Ti2CoAs in P21/m / r2SCAN / ρλ figure of merit along the worst transport axis 23.4 ×10⁻¹⁶ Ω m²
Tl2MoI2Cl4 in C2/m / r2SCAN+U+rVV10 / electron density-of-states effective mass 2.9 m_e / Nc at 300 K 1.3e+20 per cm³ / ΔE to next CB (same spin) 1.17 eV / mh* 1.0 m_e / hole DOS mass mdh 2.1 m_e / effective DOS Nv (T = 300 K) 7.5e+19 per cm³
ZrPd7As2 in I4/mmm / r2SCAN / absolute value of eQV_zz/h at the arsenic nucleus 28.6 MHz / highest nuclear quadrupole resonance frequency of arsenic 14.3 MHz
Ca2Rh3As4 in Fmmm / r2SCAN / formation energy from the elements -0.78 eV/atom
BaCaF4 in I41/amd / r2SCAN / first-order pressure coefficient of the electronic gap 53.7 meV/GPa / calculated dE_g/d ln V -3.87 eV / calculated volume deformation potential of the minimum direct band gap -4.97 eV / bulk modulus under hydrostatic loading 72.0 GPa
Hf2TiRh3 in Immm / r2SCAN / real part of the relative permittivity at 633 nm 7.2 / imaginary part of the dielectric function at 633 nm 22
AuScTe2 in P2_1/c / r2SCAN+rVV10 / mh* along b 0.32 m_e / valence-band hole effective mass at an angle of 14° to the reciprocal axis c* 0.92 m_e / effective mass of holes at 14° to the a-axis 2.0 m_e
CaAuGa2 in Cmcm / r2SCAN / real part of the relative permittivity at 633 nm -2.9 / imaginary part of the dielectric function at 633 nm 20
AgSe2O5 in C2/c / r2SCAN+rVV10 / electron density-of-states effective mass 4.6 m_e / Nc at 300 K 2.5e+20 per cm³ / ΔE to next CB (same spin) 0.00 eV / mh* 1.8 m_e / hole DOS mass mdh 1.9 m_e / effective DOS Nv (T = 300 K) 6.7e+19 per cm³
CsAg2ReBr8 in P-1 / r2SCAN+rVV10 / μ_Re 1.81 μ_B
Pd6PtBi2 in C2/m / r2SCAN / Pd 4d partial density of states at the Fermi level per eV per Pd atom 0.43 / Pt 5d partial density of states at the Fermi level per eV per Pt atom 0.50 / Bi 6s partial density of states at the Fermi level per eV per Bi atom 0.16 / Bi 6p partial density of states at the Fermi level per eV per Bi atom 0.37
C10H6Cl2N2S2 in P-1 / r2SCAN+rVV10 / elastic tensor component C44 9.8 GPa / elastic tensor component C55 7.3 GPa / elastic tensor component C66 4.2 GPa / elastic tensor component C14 -0.5 GPa / elastic tensor component C15 2.4 GPa / elastic tensor component C16 1.4 GPa
CuAu3In in Pmmn / r2SCAN / average Bader volume of Cu 12.3 Å3 / average Bader volume of Au 20.3 Å3 / average Bader volume of In 18.7 Å3
Sc2Rh5Ga in Pbam / r2SCAN / formation energy from the elements -0.82 eV/atom
Hf2PtAl3 in R-3m / r2SCAN / average Bader volume of Hf 16.1 Å3 / average Bader volume of Pt 30.6 Å3 / average Bader volume of Al 12.7 Å3
NaBa2CeS4 in P2/m / r2SCAN+rVV10 / magnetization 0.051 T
Yb2Ga in Pnma / r2SCAN / average Bader volume of Yb 20.3 Å3 / average Bader volume of Ga 37.1 Å3
LaRhSi in P4/nmm / r2SCAN / σ_abs/V for a small spherical nanoparticle in water at λ = 400–700 nm 14 μm²/μm³ / σ_abs/V for a small spherical nanoparticle in water at λ = 700–1350 nm 4.8 μm²/μm³
quadruple perovskite NaCu3Ru4O12 / r2SCAN (remark: metallic, and in good metals electrons carry most of the heat) / K/μ 2.27 / longitudinal sound velocity vL 7.50 km s⁻¹ / speed of sound (transverse waves) 3.95 km s⁻¹ / Debye-averaged speed of sound 4.42 km s⁻¹ / T_Debye 610 K / theoretical minimum κL 1.8 W/(m K); vs observed: Debye temperature = 529 K (polycrystal, calorimetric, T³ term of the heat capacity)
SrLaON in R3m / r2SCAN shifted to the HSE06 gap / calculated absorption onset energy minus bandgap 0.03 eV / direct optical absorption onset E_onset at 10 μm⁻¹ 3.28 eV / α_dir(589 nm) 0.00 per μm / limiting efficiency of a 0.5-micrometre-thick solar cell based on the direct absorption spectrum 8.5 %
Ce5UN6 in C2/m / r2SCAN / formation energy from the elements -1.69 eV/atom
ordered YIn0.75Ga0.25 in Pmm2 / r2SCAN / G-modulus 37.0 GPa / modulus of elasticity in tension 93.0 GPa / Poisson's ratio (μ) 0.26 / mass density 5.87 g/cm³ / bulk modulus under hydrostatic loading 63.5 GPa / universal anisotropy index A^U 0.80
MnPd7 in Cmmm / r2SCAN / shortest Mn–Pd distance 2.73 Å / smallest palladium–palladium separation d_min 2.75 Å
Y3NCl6 in P-1 / r2SCAN / electron effective mass 3.90 m_e